Simulation summary

DFT-HSE06 predicts that Cd3Te16Tl8Zn9 [#3] has a calculated smallest direct gap of 1.30 eV.

DFT-HSE06 predicts that SeSn3Te2 [#156] has a calculated smallest direct gap of 0.21 eV.

DFT-HSE06 predicts that Al3ILi4Te6 [#146] has a calculated smallest direct gap of 3.47 eV.

r2SCAN+rVV10 gives Li3TaTe4 [#215] a calculated smallest direct gap of 2.25 eV.

DFT-HSE06 predicts that Pb2HfGeO6 [R3m] has a calculated smallest direct gap of 3.89 eV and a calculated E_gap with SO coupling of 3.53 eV.

DFT-HSE06 gives F2GeO [#9] a calculated smallest direct gap of 5.36 eV and a density of 4.24 g cm⁻³.

r2SCAN+U predicts that NaNi3O6 [#12] has a calculated smallest direct gap of 0.77 eV.

DFT-HSE06 gives CuGe2IrTi2 [#122] a calculated smallest direct gap of 0.87 eV, a density of 8.37 g cm⁻³ and a formation energy with respect to competing phases of 44 meV/atom.

DFT-HSE06 gives TlSe-type thallium indium disulfide a calculated smallest direct gap of 1.49 eV and a calculated E_gap with SO coupling of 1.27 eV. Measurements on TlInS2 (monoclinic layered, C2/c) find a smallest direct gap of 2.28 eV (300 K, optical measurements) and a band gap of 2.23 eV (300 K, optical measurements).

DFT-r2SCAN predicts that Al2O3 [Pmc21] has a calculated smallest direct gap of 4.98 eV. In experiments on Al2O3 (α, R-3c), the band gap is 8.7 eV (single crystal).

DFT-HSE06 predicts that CuFeSSe [#25] has a calculated smallest direct gap of 1.36 eV.

HSE06+D3 gives stannic oxide (SnO2) [#61] a calculated smallest direct gap of 2.81 eV and a density of 7.84 g cm⁻³. Measurements on SnO2 (P42/mnm) find a band gap of 3.6 eV (300 K, optical) and a density of 7 g/cm³ (288 to 298 K).

DFT-HSE06 gives CsGa5Sb6 [#34] a calculated smallest direct gap of 1.25 eV.

DFT-HSE06 gives In4SnTe4 [#82] a calculated smallest direct gap of 1.27 eV.

DFT-HSE06 predicts that Ca2O [Fm-3m] has a calculated smallest direct gap of 1.69 eV.

DFT-HSE06 predicts that Mn3O6Sc [#2] has a calculated smallest direct gap of 1.80 eV.